Simulation summary

- lead bismuth niobium oxide Pb2BiNbO6 (Pmm2), external pressure of 2 GPa: r2SCAN+rVV10 mean atomic volume 16 Å³/atom
- ordered Ta0.75Nb0.25N (C2/c): DFT-LDA (remark: doubtful: it includes the strain energy of another functional's geometry) E − E(Imm2 ordering) -0.752 meV atom⁻¹
- ordered TiNiGe0.5Si1.5 (Pm), under uniaxial strain of -1% in the [100] direction: MACE-MPA-0 (machine-learned potential) mean atomic volume 14 Å³/atom
- silver sulfide Ag2S (Pn-3m): HSE06+D4 theoretical bandgap 2.8 eV; vs experimental value: Ag2S (P21/c): band gap 1.0 eV (diffuse reflectance spectroscopy)
- wurtzite GaAs: PBE+D3(BJ) mean atomic volume 23 Å³/atom; vs experimental value: GaAs (F-43m): volume 22.59 Å³/atom (diffraction)
- ordered BaHf0.75Zr0.25S3 (P-1), -3% uniaxial deformation along [001], cell otherwise fixed: DFT (PBEsol) theoretical bandgap 1.0 eV
- Ru-Cu-Ag compound RuCuAg (I4mm), (110)-plane biaxial strain: +1%: DFT (PBEsol) DOS within ~0.2 eV of EF 0.883 states/eV per atom, average Fermi velocity 3.964 10⁵ m/s, E(ε) − E(0) 1.294 meV atom⁻¹, ⟨σ∥⟩ (tension positive) 1.648 GPa
- ZrSnS3Se (P3m1), under uniaxial strain of +1.5% in the [1-100] direction: PBE+D3(BJ) (remark: doubtful) electron effective mass 0.46 m0
- Ru2CoCu (Pmmm), -1.5% biaxial strain in the (001) plane: DFT (PBEsol) (remark: doubtful) DOS within ~0.2 eV of EF 1.375 states/eV per atom, average Fermi velocity 2.989 10⁵ m/s, E(ε) − E(0) 6.534 meV atom⁻¹, ⟨σ∥⟩ (tension positive) -5.576 GPa
- WSSe (P-6m2), P-6m2 order with 35% unlike pairs: rev-vdW-DF2 (remark: doubtful: it includes the strain energy of another functional's geometry) enthalpy of formation -0.8 eV atom⁻¹
- ordered In0.5Al0.5Sb (Pmn21), (100)-plane biaxial strain: +0.75%: SevenNet-l3i5 (machine-learned potential) lowest q = 0 optical phonon frequency ν_opt (minus sign if imaginary) 30.81 cm⁻¹
- SrNi2Ge2 (I4/mmm): r2SCAN meta-GGA DOS within ~0.2 eV of EF 0.596 states/eV per atom
- cesium platinum gold fluoride Cs2PtAuF6 (Fm-3m): PW91 enthalpy of formation -1.9 eV atom⁻¹
- potassium lithium gallium hydride K2LiGaH6 (Fm-3m), external pressure of 3 GPa: DFT (PBE) mean atomic volume 11 Å³/atom
- cubic BaZrO3 (Pm-3m), -1.2% uniaxial strain along [111]: rigid-ion Morse (force field) E(ε) − E(0) 1.443 meV atom⁻¹, stress along the uniaxial loading direction (positive for tension) -2.600 GPa
- ScAlO3 (I4/mcm): DFT (PBE) (remark: without LO-TO splitting) top zone-centre optical mode 884 cm⁻¹
- zirconium nitride ZrN (P63/mmc), (0001)-plane biaxial strain: -1.6%: PET-OMAD-S (machine-learned potential) (remark: without LO-TO splitting) top zone-centre optical mode 632 cm⁻¹
- lanthanum yttrium aluminum oxide LaYAl2O6 (P-3m1): WC (remark: doubtful: it includes the strain energy of another functional's geometry) enthalpy of formation -3.3 eV atom⁻¹
- YScIn2N4 (Pm): PET-OMAD-S (machine-learned potential) VRH shear modulus G 95.03 GPa, Hill Young's modulus EH 241.2 GPa, polycrystalline Poisson's ratio ν (Hill average) 0.269, aggregate compressional wave velocity VP 6.607 km s⁻¹, polycrystalline transverse sound velocity 3.715 km s⁻¹, θD from the mean sound velocity 528.2 K
- RuIr3Si8 (Cmmm): DFT (PBEsol) DOS within ~0.4 eV of EF 0.429 states/eV per atom
- bismuth iron aluminum oxide Bi2FeAlO6 (C2/m): AM05 DOS within ~0.2 eV of EF 0.309 states/eV per atom, spin polarization near the Fermi level -59.17 %
- tantalum niobium silicide Ta2NbSi6 (C222): r2SCAN meta-GGA largest Ta–ligand distance in the first coordination shell 2.833 Å
- ordered Sn0.25Si1.25Ge0.5C (P3m1), under uniaxial strain of -0.5% in the [1-100] direction: DFT (PBE) mean atomic volume 15 Å³/atom
- cadmium silicide Cd7Si (P4/mmm): DFT (PBEsol) mean atomic volume 20 Å³/atom
- zinc-blende AlSb: DFT (PBE) (remark: doubtful) static εr 13; vs experimental value: static permittivity 11 (300 K)
- barium silver selenide BaAg2Se2 (I4/mmm), (001)-plane biaxial strain: +2%: DFT (PBE) (remark: without LO-TO splitting) top zone-centre optical mode 151 cm⁻¹
- Cr5FeSe3Te3 (P3m1), (0001)-plane biaxial strain: -0.5%: DFT (PBE) magnetic moment per atom 1.5 μB/atom
- ordered InP0.25As0.75 (I-42m): PET-OMAD-S (machine-learned potential) mean atomic volume 28 Å³/atom
- SnSi2O6 (C222), at 2 GPa: DFT (PBE) theoretical direct band gap 3.301 eV
- Sn2SSe (P21/m): TASK orientationally averaged effective hole mass (harmonic average) 0.268 m0
- cesium oxide Cs2O (R-3m), (0001)-plane biaxial strain: -2%: DFT (PBE) theoretical bandgap 0.6 eV; vs experimental value: unstrained Cs2O (R-3m): band gap 2.0 eV (approximate)
- In4AlGaAs4Sb2 (P3m1), -2.4% uniaxial strain along [1-100]: PET-OMAD-S (machine-learned potential) mean atomic volume 28 Å³/atom